Calculated properties

compound & space group & system & functional & result & experiment \\
\hline
BiBr$_{6}$Sb & R3, rhombohedral & sheet, 1-layer & PBE0@PBE & EA 3.6 eV & - \\
MoSSe & Cm, monoclinic & - & DFT (LDA) & calculated band gap E$_{g}$ 0.7 eV & MoSSe (P3m1): optical gap = 1.78 eV (film, 1 layer, 0 K, photoluminescence of the neutral exciton) \\
HfS$_{4}$V & P2/m, monoclinic & sheet, 1-layer & PBE+D3(BJ) & vacuum work function 5.8 eV & - \\
Ge2Sn & P3m1 & In substituting for Sn (site 2 of 2), 1 in 8 & PET-OMat-S (machine-learned potential) & substitution energy 0.3 eV & - \\